## Fe3Pt5 (space group C2/c), Co substituting for Fe (next to 4 Fe and 8 Pt), 1 in 12
r2SCAN+rVV10 results
N(E) within ~0.4 eV of EF: 0.580 states/eV per atom
spin polarization near the Fermi level: -46.64 %
net spin magnetization integrated over the cell: 45.72 Bohr magnetons
largest single-site spin moment (m_max): 3.421 Bohr magnetons

## Nb1 Ni1 Te5 (space group Cmcm), 2D slab, 2 ML
r²SCAN results
remark: doubtful
N(E) within ~0.2 eV of EF: 0.248 states/eV per atom

## Ag1 Cu4 Sn1 (space group F-43m)
LAK results
N(E) within ~0.4 eV of EF: 0.362 states/eV per atom

## Mo1 N4 Ta3(110) surface (space group P2/m), film 7.5 angstroms in thickness
PBEsol results
nearest-neighbor distance averaged over all atoms: 2.130 Å
film thickness measured between the outermost atomic centers: 6.258 Å
closest atom–atom distance: 2.077 Å

## Fe1 Mn6 Pd1 (space group Pmm2)
MACE-MPA-0 (machine-learned potential) results
mean atomic volume: 11.9 Å³ per atom

## Al4 C1 O4 (space group Cmc2_1)
MN12-SX results
calculated maximum gap around the Fermi energy: 4.635 eV
calculated HOMO-LUMO energy gap ΔEHL: 4.635 eV

## Ba5 Ga1(110) surface (space group P4/mmm), film 8.8 angstroms in thickness
HSE06 results
N(E) within ~0.2 eV of EF: 1.210 states/eV per atom

## huntite-type LaFe3B4O12, sulfur dopant on an oxygen site (site 3 of 3), dopant: S, 8.33%
PBEsol results
remark: not the ground state
net spin magnetization integrated over the cell: 15 Bohr magnetons
largest single-site spin moment (m_max): 3.907 Bohr magnetons

## Sc2 Te3 (space group R-3c)
HSE06 results
mean atomic volume: 30.3 Å³ per atom
measured: Sc2 Te3 (Fddd): volume 29.41 Å³/atom (298 K, diffraction)

## Nb2SSeTe2 (space group P3m1), neutral Se vacancy, 24-atom cell, from the pure elements
r2SCAN-L results
remark: doubtful: it includes the strain energy of another functional's geometry
formation enthalpy: 2.32 eV

## Ni8 Ti1(100) surface (space group I4/mmm), film 3.7 angstroms in thickness
r²SCAN results
magnetic moment: 0.58 μB/atom

## Al6 As6 Ga1 Sb1 (space group R3m), neutral hydrogen interstitial defect, 42-atom supercell
HSE06 results
calculated maximum gap around the Fermi energy: 1.231 eV
calculated HOMO-LUMO energy gap ΔEHL: 0.000 eV